Simulation summary

At the PET-MAD-S 1.6 (machine-learned potential) level, MgCdSTe (space group R3m) shows an elastic stiffness constant C$_{44}$ of 15.00 GPa, a ν$_{VRH}$ of 0.336, a polycrystalline P-wave velocity of 3.988 km s⁻¹, a polycrystalline transverse sound velocity of 1.981 km s⁻¹ and a Debye temperature from elastic constants of 215.6 K. According to LDA, Al$_{2}$Ge$_{2}$O$_{7}$ (space group C2/m) (9 GPa) has an atomic volume of 10.1 A^3/atom. As measured, Al2Ge2O7 (C2/c) at ambient pressure has a volume of 11.39 Å³/atom (diffraction). At the SG4 level, AlIr$_{3}$ (space group I4/mcm) shows a D(E) averaged from about 0.2 eV below to about 0.2 eV above E$_{F}$ of 0.773 states/eV per atom. According to PET-OMAD-S (machine-learned potential), Ag$_{2}$RbTe$_{2}$Tl (space group Pmma) (ordered P2/m structure with 50% unlike-atom pairs) has an atomic volume of 31.0 A^3/atom. At the PBEsol level, FeP$_{2}$Ru (space group P2$_{1}$/m) shows an E$_{f}$ of -0.69 eV per atom. According to OFR2, C$_{2}$TaZr$_{3}$ (space group Pm) has an atomic volume of 16.0 A^3/atom. At the r2SCAN level, Au$_{5}$Mn (space group Pmmn) (ferromagnetic) shows a reflectance R at λ = 589 nm of 59.66 %, an index of refraction n for 589 nm light of 1.467, an imaginary part of the refractive index at 589 nm of 2.909 and an imaginary part of the refractive index at 193 nm of 1.438. At the HSE06 level, Mg2HgZnSeTe3 (space group P1) shows an E$_{f}$ of -0.79 eV per atom. According to PBEsol, HgMgTe$_{2}$ (space group P6$_{3}$mc) has a density ρ of 5.864 g/cm3, an average nearest-neighbor distance of 2.797 Å, a unit-cell edge length a of 4.598 Å, a length of lattice vector c of 14.85 Å and a mean distance between the magnesium site and the 4 closest atoms of 2.789 Å. According to r2SCAN, Cl$_{5}$GaNa$_{4}$ (space group C2/m) ((001) in-plane biaxial strain of +2%) has a hole effective mass m$_{h}$* harmonically averaged over directions of 2.397 m0, an E(ε) − E(0) of 2.300 meV/atom and a mean in-plane normal stress in the tension-positive convention of 0.917 GPa. According to N12, full-Heusler HfNi$_{2}$Sn (space group Fm-3m) has a B$_{0}$ of 166 GPa. According to r²SCAN+D3(BJ), C$_{7}$H$_{3}$F$_{2}$N (space group P2$_{1}$/m) (1.5 GPa) has an effective mass of electrons of 2.12 m0. According to PBEsol, IrMnZr (space group Imma) has a magnetic moment per atom of 0.00 μB/atom. According to PET-MAD-S 1.6+D3(BJ) (machine-learned potential), C$_{4}$H$_{5}$BrN$_{2}$O (space group P-1) has an atomic volume of 10.8 A^3/atom. In experiments on C4H5BrN2O (P-1), the volume is 11.53 Å³/atom (293 K, diffraction). At the SevenNet-l3i5+D3(BJ) (machine-learned potential) level, C$_{4}$H$_{12}$Br$_{2}$CuN$_{20}$ (space group P4nc) shows a lowest optical phonon frequency at Γ (imaginary shown as negative) of -25.65 cm^-1. According to LDA, AlAu$_{2}$Zr (space group P6$_{3}$/mmc) has a D(E) averaged from about 0.2 eV below to about 0.2 eV above E$_{F}$ of 0.493 states/eV per atom.